Simulation summary

Mo7C6 (Imm2) / DFT-PBEsol / volume per atom 11 A^3/atom
Ca7Mn16ZnAs16 (Cm) / DFT-r2SCAN / volume per atom 21 A^3/atom
Ag2NiO2 (R-3m) / r²SCAN+U / volume per atom 12 A^3/atom; vs observed: volume = 11.82 Å³/atom (diffraction)
BeAl4SbAs3Te (Cm) / DFT-r2SCAN / volume per atom 24 A^3/atom
Sc2O (P-3m1) / r²SCAN+rVV10 / volume per atom 15 A^3/atom
Zr19O4N17 (P3m1) / DFT-PBEsol / volume per atom 12 A^3/atom
Lu5CdSc5SiO18 (Pc) / r²SCAN0 / volume per atom 12 A^3/atom
Ba2CrS4 (I4/mmm) / DFT-r2SCAN / volume per atom 25 A^3/atom
Zr24IrO47 (P1) / DFT-r2SCAN / volume per atom 12 A^3/atom
CoRu (Pmma) / DFT-r2SCAN / volume per atom 12 A^3/atom
Na3Er4CuPd24O32 (R3) / DFT-PBEsol / volume per atom 12 A^3/atom
Sc2CSb (R-3m) / DFT-r2SCAN / volume per atom 18 A^3/atom